When Be1 Cs2 O2 (space group P2$_1$/c) is calculated with HSE06, the computed band gap E$_g$ is 4.14 eV.
When ordered In$_{1.5}$Al$_{0.5}$O$_3$ (space group R$\bar{3}$) is calculated with DD-RSH-CAM with spin-orbit coupling, the computed band gap E$_g$ is 4.55 eV.
When Sb2 Sc3 Se1 (space group Immm) is calculated with PBEsol, the computed band gap E$_g$ is 0.00 eV.
When Ga2 Zn1 Zr1 (space group P4/mmm) is calculated with r2SCAN, the computed band gap E$_g$ is 0.00 eV.
When TiV2O4 (space group Cmmm) is calculated with r2SCAN+rVV10, the computed band gap E$_g$ is 0.43 eV.
We ran HSE06 on Ag1 Lu1 Te2 (space group P3m1) and found that its computed band gap E$_g$ is 1.82 eV.
When Cd1 O5 Se2 (space group C2/c) is calculated with HSE06, the computed band gap E$_g$ is 4.52 eV.
When CdCN2 (space group R-3m) is calculated with HSE06, the computed band gap E$_g$ is 3.63 eV.
When defect chalcopyrite CdAl$_2$Te$_4$ is calculated with G0W0 with spin-orbit coupling, the computed band gap E$_g$ is 2.74 eV.
When Cs1 La1 Te3 Zn1 (space group Cmcm) is calculated with an optimally tuned hybrid with spin-orbit coupling, the computed band gap E$_g$ is 2.58 eV. Experimentally, it has a band gap of 2.12 eV (orthorhombic, approximate).
When Rb1 Te2 Y1 (space group P6$_3$/mmc) is calculated with r2SCAN, the computed band gap E$_g$ is 1.74 eV.
We ran r2SCAN on Lu1 Na1 O2 (space group R$\bar{3}$m) and found that its computed band gap E$_g$ is 4.42 eV.
When Ga1 K1 Te2 (space group I$\bar{4}$2d) is calculated with HSE06+D3, the computed band gap E$_g$ is 2.15 eV.
We ran DD-r2SCANH with spin-orbit coupling on spinel ZnSc$_2$S$_4$ and found that its computed band gap E$_g$ is 1.82 eV. When it is measured, the band gap is 2.1 eV (spinel).
We ran DD-r2SCANH with spin-orbit coupling on Ca2 La2 Mg1 O12 Ti3 (space group P1) and found that its computed band gap E$_g$ is 4.27 eV.
When Cd2 Ge1 P4 Si1 (space group I$\bar{4}$) is calculated with HSE06, the computed band gap E$_g$ is 2.09 eV.
When Mg2CdTe3 (space group Cc) is calculated with HSE06, the computed band gap E$_g$ is 2.70 eV.
We ran r2SCAN on Cd1 Cu2 Se2 Si1 Te2 (space group Fmm2) and found that its computed band gap E$_g$ is 0.57 eV.
We ran HSE06 on Fe1 Mn1 O6 Y2 (space group P2$_1$/c) and found that its computed band gap E$_g$ is 2.21 eV.
When Zr3SnO8 (space group P-43m) is calculated with an optimally tuned hybrid with spin-orbit coupling, the computed band gap E$_g$ is 6.23 eV.
We ran r2SCAN+U on As2 Co2 O8 Sr1 (space group P$\bar{3}$) and found that its computed band gap E$_g$ is 3.15 eV.
When BaZnF$_4$ (barium zinc fluoride) (space group Cmc2$_1$) is calculated with HSE06, the computed band gap E$_g$ is 7.10 eV.
When MgGeO$_3$ (magnesium metagermanate) (space group P2$_1$/c) is calculated with HSE06, the computed band gap E$_g$ is 4.96 eV. Experiment gives MgGeO3 (Pbca) an optical gap of 5.68 eV (polycrystal, 295 K, diffuse reflectance).
We ran HSE06 with spin-orbit coupling on Ca1 Sc2 Te4 (space group C2/m) and found that its computed band gap E$_g$ is 0.81 eV.
When Ca2 Pt3 Si5 (space group Ibam) is calculated with r2SCAN, the computed band gap E$_g$ is 0.00 eV.
We ran DD-RSH-CAM with spin-orbit coupling on Ca3 O8 Ta2 (space group I4$_1$/a) and found that its computed band gap E$_g$ is 7.33 eV.
When O6 Sb1 Ti1 Y1 (space group P312) is calculated with G0W0 with spin-orbit coupling, the computed band gap E$_g$ is 5.18 eV.
We ran DD-RSH-CAM with spin-orbit coupling on Cd1 Cu2 Se3 Si1 Te1 (space group Cm) and found that its computed band gap E$_g$ is 1.65 eV.
We ran an optimally tuned hybrid with spin-orbit coupling on O9 Sc4 Sr3 (space group R32) and found that its computed band gap E$_g$ is 5.87 eV.
When Cl1 Ga1 Se1 (space group Pnnm) is calculated with HSE06+D3, the computed band gap E$_g$ is 3.76 eV.
When Hg1 Te2 Tl5 (space group Pbam) is calculated with HSE06, the computed band gap E$_g$ is 0.00 eV.
We ran r2SCAN on K2 Se3 Sn1 (space group P$\bar{1}$) and found that its computed band gap E$_g$ is 2.15 eV.